DFT results

1. GdLa2O3, (10-10) film, about 9 Å thick (on the ordered crystal's own axes), with Y for the outermost La: PBEsol mean distance to the closest neighbouring atom 2.313 Å, thickness d from the bottommost to the topmost atom 7.522 Å, nearest-neighbour separation between a substitutional atom and the host film 2.272 Å
2. RuSi4P4 in P1, Pb_Si defect (site 2 of 4), 1 of 16 replaced: DSH+SOC calculated widest band gap in the vicinity of the Fermi level 2.041 eV, calculated energy of the lowest unoccupied state relative to the highest occupied state 2.041 eV; vs expt.: undoped RuSi4P4 (P1): optical gap 1.9 eV (at an unstated temperature, by diffuse reflectance)
3. La3Pt3Ge(010) slab in P-1, 10.9-Å-thick slab: HSE06 calculated energy gap 0.0 eV
4. delta-molybdenum mononitride in P6_3mc: BLYP density of states N(E) averaged over approximately E_F ± 0.4 eV 0.390 states/eV per atom
5. lithium cadmium borate(110) slab in P-1, 13.1-Å-thick slab: SevenNet-0 (machine-learned potential) surface energy per unit area 0.8 J/m²
6. Zr6CO in R32, neutral Zr vacancy (next to 2 C), 32-atom cell, from the pure elements: PBEsol energy of formation 4.1 eV
7. gallium orthotantalate(001) slab in C2/m, 12.8-Å-thick slab: PBEsol calculated direct band gap 3.784 eV
8. Ga4AlAs5 in Imm2: optB88-vdW calculated direct band gap 0.736 eV; vs expt.: Al0.2Ga0.8As (alloy, F-43m): band gap 1.76 eV (film, low temperature, -400 mV bias, photocurrent onset)